Crystal & Symmetry & System & measured & Method & Remark & Result \\
\hline
B2 MnPt & #221 & - & MnPt (P4/mmm): ordered moment 4.3 μB (powder, for Mn, 295 K, neutron diffraction) & PBE & - & density of states within about 0.4 eV of the Fermi energy 0.524 states/eV per atom; maximum spin magnetic moment on a single atom 3.542 Bohr magnetons \\
shandite-type Ni3Sn2S2 & R-3m & +1% biaxial strain in the (10-10) plane & unstrained Ni3Sn2S2 (R-3m): a = 5.461, c = 13.188 Å; unstrained Ni3Sn2S2 (rhombohedral, R-3m): density 6.97 g/cm³ (calculated from X-ray cell) & PBEsol & - & lattice constant c 13.17 angstrom; D$_{calc}$ 7.099 g/cm³; average nearest-neighbor distance 2.317 angstrom; min. Sn–1NN distance 2.685 angstrom; maximum distance from Sn to its first-shell neighbors 2.890 angstrom; out-of-plane strain ε$_⊥$ for the (10-10) orientation -0.954 % \\
HfPbGeSiO8 & P-1 & - & - & PET-MAD-S 1.6 (machine-learned potential) & without LO-TO splitting & maximum zone-center phonon frequency (no LO-TO splitting) 821 1/cm \\
WCoBa$_{2}$O$_{6}$ & Fm-3m, No. 225 & (001) biaxial strain, ε$_{∥}$ = +1.5%, ε$_{⊥}$ = 0 & WCoBa2O6 (Fm-3m): ordered moment 2 μB (for Co, at 2 K, by neutron diffraction, on a powder) & r2SCAN+rVV10 & - & spin polarization ratio near the Fermi energy -100 %; maximum spin magnetic moment on a single atom 2.705 Bohr magnetons \\
PdNiSi$_2$ & #11 & +4.5% biaxial strain in the (001) plane & - & PBE & - & cell volume per atom 14.2 A^3/atom \\
VTa & Cmmm & - & - & PBE & without LO-TO splitting & maximum zone-center phonon frequency (no LO-TO splitting) 216 1/cm \\
Ge3SSeTe & Cm, monoclinic & - & - & optB88-vdW & doubtful: the gap is so narrow that the bands may be crossed or inverted & calculated bandgap energy 0.08 eV \\
InGaZnO$_4$ & #160 & +1.6% uniaxial strain along [11-20] & - & PET-MAD-S 1.6+D3(BJ) (machine-learned potential) & - & energy difference ΔE with respect to the unstrained lattice 1.409 meV atom⁻¹; uniaxial stress (+ tensile, − compressive) 2.480 GPa \\
HfTaSe$_4$ & - & atomically thin sheet, -2% biaxial strain in its plane & - & WC & - & density of states within about 0.2 eV of the Fermi energy 0.345 states/eV per atom \\
CaF2 & Pnma & -3% uniaxial strain along [010] & unstrained CaF2 (Fm-3m): volume 13.58 Å³/atom (diffraction) & PBEsol & - & cell volume per atom 12.0 A^3/atom \\
calcite-type InBO3 & R-3c & - & - & LDA & - & E$_f$ -2.30 eV/atom \\
SnSi$_5$C$_6$ & #5 & at 10 GPa & - & GFN1-xTB (tight binding) & doubtful & m$_e$* 0.42 m₀ \\
CaGa$_6$ & #221 & - & - & PBEsol & - & lowest Γ-point phonon frequency excluding acoustic modes (imaginary reported as negative) -89.41 1/cm \\
In$_2$AsSb & #156 & - & - & PBEsol & - & E$_f$ -0.11 eV/atom \\
Sn$_4$S$_5$Se$_3$ & - & atomically thin sheet, +1% uniaxial strain in its plane, at right angles to a shortest lattice vector & - & PW91 & doubtful & EA 5.15 eV \\
Ba$_2$CaWO$_6$ & #87 & - & band gap 3.6 eV (powder, diffuse reflectance) & HSE06@PBE & - & calculated bandgap energy 4.75 eV \\
SrGa2 & P6/mmm & - & - & PBE & - & density of states within about 0.2 eV of the Fermi energy 0.468 states/eV per atom; average band velocity magnitude at E$_F$ 5.153 10⁵ m/s \\
PbCO$_3$ & #62 & - & band gap 4.4 eV & PBE0@PBE & - & calculated bandgap energy 5.07 eV \\
Hf2TiSe6 & P-3m1 & on the lattice of Hf2ZrSe6 & - & PBE+D3(BJ) & - & single-crystal elastic constant C44 11.66 GPa \\
SnGe$_3$Se$_3$Te & #6 & +3.6% shear strain between [100] and [010] & - & PBE & doubtful: the gap is so narrow that the bands may be inverted & harmonic mean of the directional hole effective masses 0.267 m₀ \\
MoS2 & - & sheet & - & BLYP & without LO-TO splitting & maximum zone-center phonon frequency (no LO-TO splitting) 434 1/cm \\
SnSiO$_4$ & #65 & at 2 GPa & - & rigid-ion Morse (force field) & without LO-TO splitting & maximum zone-center phonon frequency (no LO-TO splitting) 949 1/cm \\
MgTaNbO$_6$ & #113 & - & - & optB86b-vdW & - & harmonic mean of the directional hole effective masses 2.075 m₀ \\
Co$_2$PtSi$_6$ & #164 & - & - & SevenNet-0 (machine-learned potential) & - & Voigt–Reuss–Hill shear modulus 19.84 GPa; E$_{VRH}$ 57.22 GPa; single-crystal elastic constant C11 192.2 GPa; single-crystal elastic constant C12 154.3 GPa; single-crystal elastic constant C13 145.1 GPa; single-crystal elastic constant C33 197.8 GPa \\
LiMnSnO$_4$ & #26 & spins alternating (001) planes & - & PBEsol & - & net magnetization 0.00 μ_B/atom \\
rutile-type NiF$_2$ & - & - & - & PBE & not the ground state; doubtful & lowest Γ-point phonon frequency excluding acoustic modes (imaginary reported as negative) 50.74 1/cm \\
Hf$_2$ZrNbO$_8$ & #25 & +2% uniaxial strain along [100] & - & PET-OMAD-S (machine-learned potential) & - & cell volume per atom 10.9 A^3/atom \\
HfTaTi$_2$O$_8$ & #47 & - & - & PBEsol & - & calculated bandgap energy 0.00 eV \\
Li$_2$Si$_2$O$_5$ & #37 & +3% biaxial strain in the (001) plane, other dimensions held & - & HSE06@PBE & - & calculated E$_g$ (direct) 6.972 eV \\
LuYO$_3$ & #156 & - & - & optB88-vdW & - & cell volume per atom 13.3 A^3/atom \\
Au$_3$TaS$_2$Te$_2$ & #35 & -2.4% biaxial strain in the (010) plane, other dimensions held & - & r2SCAN & - & m$_e$* 0.28 m₀ \\
GeZnSSe & #187 & - & - & LDA & - & density of states within about 0.2 eV of the Fermi energy 0.271 states/eV per atom \\